First-principles data

crystal; space group; method; volume [Å^3/atom]; expt.
Al2NP; P3m1; PET-OMat-S (machine-learned potential); 15.2; -
TlCr₂; I4/mmm; DFT-PBEsol; 14.6; -
CaAsTe₃; R-3; MACE-MPA-0+D3(BJ) (machine-learned potential); 31.1; -
Al₆Ag; C2/m; EAM (force field); 16.7; -
cubic BiRb₃; Fm-3m; DFT-r2SCAN; 45.6; -
In₃P₂Sb; Imm2; DFT-PBEsol; 28.2; -
AlGaSbAs; I2₁2₁2₁; optB88-vdW; 26.6; -
HfNbO4; Pmmn; DFT-PBE; 11.1; -
HfSnO₃; R-3; rev-vdW-DF2; 17.2; -
Hg2Ba4CoCuO8; I4/mmm; PET-OMat-S (machine-learned potential); 19.1; -
Ga₂Hf; I4₁/amd; DFT-PBEsol; 16.9; volume = 17.36 Å³/atom (diffraction)
PbSnGe₂; R3m; DFT (LDA); 28.3; -
LiF; -; PET-OMat-S+D3(BJ) (machine-learned potential); 7.9; volume = 8.17 Å³/atom (diffraction)
B₁₂GeC₂; Cm; MACE-MPA-0 (machine-learned potential); 8.0; -
AlIn5N6; P31m; MACE-MPA-0 (machine-learned potential); 15.1; -
Hg₂PtPd₃Te₆; C2/m; PET-OMat-S (machine-learned potential); 25.5; -
InAgAu; F-43m; DFT-PBEsol; 21.6; -
ZnMgGe₄O₁₀; Amm2; DFT-r2SCAN; 10.6; -
Zn₄Sr₇BaS₁₂; Pm; DFT-PBE; 24.5; -
Ta2NbB2; P4/mbm; DFT-PBE; 12.7; -
W₃In; Fm-3m; DFT-PBE; 17.1; -
SnSi3; C2/m; DFT-PBEsol; 23.1; -
YNiAl; P-62m; DFT (LDA); 17.0; -
Sn2GeC; P-4m2; DFT-r2SCAN; 21.9; -
Si₃CGe₂; P3m1; DFT-PBEsol; 17.5; -
InAl2As3; I-4m2; DFT-PBEsol; 24.6; -
SnRb₂F₆; P-3m1; PW91; 18.0; -
Ni₄Pt; C2/m; MACE-MPA-0 (machine-learned potential); 12.2; -
Cd₂SiGeAs₄; I-4; DFT-r2SCAN; 24.6; -
MgPbCSe; R3m; DFT-PBEsol; 22.6; -
Fe₂KS₃; Cmcm; PET-OMat-S (machine-learned potential); 22.3; volume = 22.51 Å³/atom (diffraction)
PbSO₃; Pnma; DFT-PBEsol; 14.6; PbSO3 (P21/m): volume = 14.77 Å³/atom (diffraction)